DFT results

Mn4Pd5Ag (space group P4/mmm) by WC (remark: not the ground state) → D(E) averaged from about 0.4 eV below to about 0.4 eV above E_F 0.451 states/eV per atom, spin polarization near the Fermi level -27.94 %, maximum local spin moment 3.980 μB
YBiO3(0001) surface (space group R-3), 14.8 Å film by DFT-HSE06 → VBM depth below vacuum 6.85 eV
Cd2Ga8Sb8TeS (space group Pm) by DFT-r2SCAN → directional harmonic mean hole mass ⟨1/m_h*⟩⁻¹ 0.067 mₑ, alloy formation enthalpy from the R3m parent compounds CdGa4Sb4S and CdGa4Sb4Te -0.473 meV/atom
MgCuZn2Se4(100) surface (space group I-42m), 14.0 Å film by DFT-r2SCAN → vacuum work function 5.39 eV
SrCeI4 (space group C2/c) by DFT-r2SCAN (remark: doubtful) → volume per atom 40.4 Å³/atom; vs experiment: volume = 38.24 Å³/atom (diffraction)
MgY2Pd3Al4 (space group P-4m2), Pt substituting for Pd (8-fold site), 1 in 12 by r²SCAN+SOC (remark: doubtful: it includes the strain energy of another functional's geometry) → ΔE_sub -0.71 eV
CdSnBi2 (space group I-42d) by DFT-PBEsol → formation energy 0.11 eV atom⁻¹
ScHf5N6 (space group C2/m), neutral N vacancy (V_{N}) (site 2 of 2), 36-atom cell by DFT-HSE06 → D(E) averaged from about 0.4 eV below to about 0.4 eV above E_F 0.247 states/eV per atom
scheelite-type CaMoO4 (space group I41/a), Ta substituting for Mo, 1 in 8 by DFT-PBEsol → ΔE_sub 0.00 eV
BaPd3Ga4 (space group P4/mmm), Au dopant on a Pd site (Au_{Pd}) (8-fold site), 8.33% Au by r²SCAN+D3(BJ)-ATM → D(E) averaged from about 0.4 eV below to about 0.4 eV above E_F 0.416 states/eV per atom
LaNiGe (space group P63/mmc), neutral La vacancy (V_{La}), 24-atom cell by OFR2 → D(E) averaged from about 0.4 eV below to about 0.4 eV above E_F 0.965 states/eV per atom
Zr4Cu4SiGe3As4 (space group I-42m) by DFT-PBEsol → formation energy -0.67 eV atom⁻¹